Formula & Space group & System & Theory & Calculated min. direct gap [eV] & lab value \\
\hline
Mg$_{2}$PBr & R3m & - & HSE06@PBE & 1.236 & - \\
AlBN$_{2}$ & Cm & at a pressure of 12 GPa & rev-vdW-DF2 & 2.411 & - \\
CdZn3O4 & Pm & - & HSE06 & 1.867 & CdZn3O4 (alloy, P63mc): band gap = 2.46 eV (film, near-band-edge luminescence) \\
TiTeO$_{4}$ & Cmmm & - & r2SCAN & 1.080 & - \\
YAlN$_{2}$ & R$\bar{3}$m & fixed ScAlN$_{2}$ cell & HSE06 & 2.912 & - \\
wurtzite BeTe & - & +0.75% biaxial strain parallel to (0001) & vdW-DF-cx & 3.294 & unstrained BeTe (zinc blende, F-43m): smallest direct gap = 4.1 eV (300 K, optical reflection) \\
Sb$_{2}$Se$_{2}$Te & - & 2D form & HSE06 & 1.396 & - \\
ordered In$_{1.5}$Al$_{0.5}$O$_{3}$ & Cm & fixed Ga$_{3}$AlO$_{6}$ cell & r2SCAN+D3(BJ)-ATM & 1.701 & - \\
cubic Na$_{3}$SbS$_{4}$ & - & uniaxial strain ∥ [111]: +2%, transverse dimensions constant & GW (G0W0 from PBE) & 3.422 & - \\
6H-SiC & P63mc & -1.5% uniaxial strain along [0001] & r2SCAN+D3(BJ) & 3.568 & unstrained SiC (3C, F-43m): smallest direct gap = 5.8 eV (X5v-X1c critical point transition, assigned with band calculation, reflectivity) \\
Pb$_{3}$Tl$_{2}$O$_{5}$F$_{2}$ & I4/mmm & fixed Pb$_{3}$In$_{2}$O$_{5}$F$_{2}$ cell & PBE & 1.276 & - \\
LaTaP$_{2}$Cl$_{2}$ & R$\bar{3}$m & - & HSE06+D3(BJ)-ATM & 0.323 & - \\